Crystal  Space group  System  Functional  Remark  Volume per atom [Å3/atom]  expt.
InScZnO4  R3m  -  MACE-MPA-0+D3(BJ) (machine-learned potential)  -  13  -
Ba2Cu6In  P-3m1  -  DFT (r2SCAN)  -  20  -
cubic LaFeO3  Pm-3m  -  SCAN  -  12  LaFeO3 (Pnma): volume = 12.10 Å³/atom (50 K, diffraction)
NbW2CN2  Amm2  uniaxial [100] strain of -3%  DFT (r2SCAN)  -  10  -
Ni4Te3SO4  I4mm  collinear AFM, moments changing sign from one (110) plane to the next  DFT (PBEsol)  -  16  -
ilmenite-type zinc metatitanate  R-3  uniaxial [0001] strain of +1%  rigid-ion Morse (force field)  -  10  -
Co3Pd4Ni  Pmm2  -  PET-OMat-S (machine-learned potential)  -  13  -
ZrTiSnS6  P3m1  -  rev-vdW-DF2  -  21  -
RhNiPt2Al4  Imm2  -  MACE-MPA-0 (machine-learned potential)  doubtful: it relaxed to a cell whose proportions differ from the given one's by over 8%  14  -
ordered Cs2NaSb0.5P0.5  P-6m2  -  r²SCAN0  -  42  -
gamma-trisilicon tetranitride  -  -  revTPSS  -  8  Si3N4 (P63/m): volume = 10.39 Å³/atom (200 K, diffraction)
CuGaSi2O6  R3  +2% biaxial strain in the (0001) plane  SevenNet-l3i5 (machine-learned potential)  -  9  -
Nb8Au  I4/mmm  +1% isotropic strain within the (001) plane  DFT (r2SCAN)  -  18  -
Ag4CuCl5  R3m  +0.8% isotropic strain within the (0001) plane  hybrid DFT (HSE06)  -  26  -
ScTiRu6B  P4/nmm  -  DFT (r2SCAN)  -  14  -
LaCuO2  P63/mmc  -  DFT (PBEsol)  -  18  LaCuO2 (R-3m): volume = 18.10 Å³/atom (diffraction)
ordered Cd0.2Zn0.8O  I4/mmm  +1% isotropic strain within the (001) plane  MACE-MPA-0 (machine-learned potential)  -  11  -
Cu2SnS3 (dicopper tin trisulfide)  P-3m1  -  PET-MAD-S 1.6 (machine-learned potential)  -  17  Cu2SnS3 (Cc): volume = 20.06 Å³/atom (293 K, diffraction)
SnMoSe4  C2/m  -  rVV10  -  25  -
C4F4S3  P-1  -  HSE06+D3(BJ)  doubtful: the cell isn't fully relaxed  16  -
Ti4AlC2N3  R3m  -  GFN1-xTB (tight binding)  -  9  -
FeB-type hafnium monosilicide  Pnma  -  DFT (r2SCAN)  -  17  volume = 16.97 Å³/atom (diffraction)
ScInS2  P63/mmc  +1% isotropic strain within the (10-10) plane  r²SCAN+rVV10+SOC  -  22  -
CaAuZn2Ge  I4mm  -  WC  -  19  -
SrTaO3  I4/mcm  -  DFT (r2SCAN)  -  13  -
gamma-elemental iron  -  -  MS2  -  12  volume = 11.89 Å³/atom (diffraction)
In3Al2BP6  P3m1  -  DFT (PBEsol)  -  21  -
SrS3 (strontium trisulfide)  P-421m  -  MACE-MPA-0 (machine-learned potential)  -  24  -
OsGaO4  P21/c  -  PET-MAD-S 1.6 (machine-learned potential)  -  10  -
PbZn2SnS4  Pmmm  -  PET-OMat-S (machine-learned potential)  -  22  -
Ga4BN4As  R3m  2 GPa  r²SCAN+rVV10  -  12  -
Cu3Al  P63/mmc  -2.25% isotropic strain within the (10-10) plane  DFT (r2SCAN)  -  12  -